1. ScCrB2O6 in R-3: r²SCAN highest spin moment of any atom 2.910 μ_B
2. CoAl₂O₄ spinel: rSCAN highest spin moment of any atom 2.538 μ_B; vs experiment: ordered moment = 1.9 μB (spinel, for Co, collinear, along [001])
3. NaCrSe₂ in C2/m, no. 12, P = 3 GPa: PBEsol (remark: not the ground state) highest spin moment of any atom 2.701 μ_B; vs experiment: NaCrSe2 (R-3m) at ambient pressure: ordered moment = 2.36 μB (for Cr, powder neutron diffraction)
4. Ti₂NbVO₈ in C2/m, no. 12, P = 6 GPa: SCAN highest spin moment of any atom 1.691 μ_B
5. NaMnInF₆ in P321, no. 150: PBE+U highest spin moment of any atom 4.690 μ_B
6. CoC₂N₂S₂, nanosheet: r²SCAN highest spin moment of any atom 2.544 μ_B
7. K2EuIn7 in Cmcm: PBE+U highest spin moment of any atom 6.760 μ_B
8. KTlCr₂F₆ in Fm-3m, no. 225, ε_biax = +2% in the (001) plane: AM05 highest spin moment of any atom 3.707 μ_B, strain energy 4.359 meV atom⁻¹, ⟨σ∥⟩ (tension positive) 2.487 GPa
9. CuFeSeTe in Pmm2: rev-vdW-DF2 highest spin moment of any atom 2.834 μ_B
10. Sc₂Cr₂O₇ in I4₁/amd, no. 141: PBE+U highest spin moment of any atom 2.070 μ_B
11. MgNi₅O₈ in F-43m, no. 216: r²SCAN highest spin moment of any atom 1.750 μ_B
12. FeLa₂BiO₆ in R-3, no. 148, uniaxial strain ∥ [1-100]: +0.8%: PBEsol highest spin moment of any atom 3.741 μ_B, strain energy 0.387 meV atom⁻¹, σ_uniaxial (tensile > 0) 1.132 GPa
13. TiBr₃, nanosheet, biaxial strain ε∥ = -0.75%: LDA highest spin moment of any atom 0.828 μ_B, strain energy 0.804 meV atom⁻¹, avg. in-plane σ2D (tension > 0) -0.376 N/m
14. Sm2Hf2O7 in Fd-3m: r²SCAN+D3(BJ) highest spin moment of any atom 4.945 μ_B
15. CdMnS₂ in P3m1, no. 156: HSE03 (remark: not the ground state) highest spin moment of any atom 4.486 μ_B
16. Rb₂NiP₂ in Cmcm, no. 63: PBE highest spin moment of any atom 0.000 μ_B
17. antifluorite K2ReBr6 in Fm-3m, +2.4% biaxial strain in the (001) plane: r²SCAN (remark: not the ground state) highest spin moment of any atom 2.519 μ_B, strain energy 2.026 meV atom⁻¹, ⟨σ∥⟩ (tension positive) 0.415 GPa
18. Fe₂OF₃ in Amm2, no. 38: r²SCAN highest spin moment of any atom 4.074 μ_B
19. Li₄Co₃NiO₈ in R-3m, no. 166: r²SCAN highest spin moment of any atom 1.120 μ_B
20. AgCr₅O₈ in Pmna, no. 53: r²SCAN highest spin moment of any atom 3.030 μ_B
21. Ba₅NiSn₃O₁₂ in P31m, no. 157: PBE+U highest spin moment of any atom 1.710 μ_B
22. CdFe₂O₄ in I4₁/amd, no. 141, ε_biax = +1% in the (001) plane: PBEsol highest spin moment of any atom 3.688 μ_B, strain energy 0.703 meV atom⁻¹, ⟨σ∥⟩ (tension positive) 1.126 GPa
23. BaLaRu₂O₆ in Fm-3m, no. 225: HSE06 highest spin moment of any atom 0.890 μ_B
24. Ag2SnV3O8 in Cc: PBE+U highest spin moment of any atom 1.890 μ_B
25. CdMnTe₂ in P3m1, no. 156, constrained to the CdZnTe₂ lattice: HSE03 highest spin moment of any atom 4.501 μ_B
26. CoMnP₂O₈ in P2₁/m, no. 11: r²SCAN highest spin moment of any atom 3.720 μ_B
27. α-MnTe in P63/mmc, -3% biaxial strain in the (0001) plane, other dimensions held: PBE highest spin moment of any atom 4.004 μ_B, strain energy 15.43 meV atom⁻¹, ⟨σ∥⟩ (tension positive) -3.501 GPa, mean magnitude of the group velocity on the Fermi surface 3.434 10⁵ m/s; vs experiment: unstrained MnTe (NiAs type, P63/mmc): ordered moment = 5 μB (for Mn)
28. NbCrN₂ in P4/mmm, no. 123, uniaxial strain ∥ [100]: +1.5%: HSE06 highest spin moment of any atom 2.990 μ_B
29. Cs₃Mg₂MnF₉ in P6₃/mmc, no. 194: PBE+U highest spin moment of any atom 4.690 μ_B
30. NaMnO₂ in P-1, no. 2: SCAN highest spin moment of any atom 3.583 μ_B; vs experiment: ordered moment = 2.92 μB (for Mn, neutron powder diffraction)
31. VAl₃O₆ in R3, no. 146, ε_biax = -2% in the (0001) plane: PBE highest spin moment of any atom 1.815 μ_B, ⟨σ∥⟩ (tension positive) -10.29 GPa
32. CaMgMn₂Bi₄ in Pmm2, no. 25, P = 2 GPa: PBEsol highest spin moment of any atom 3.425 μ_B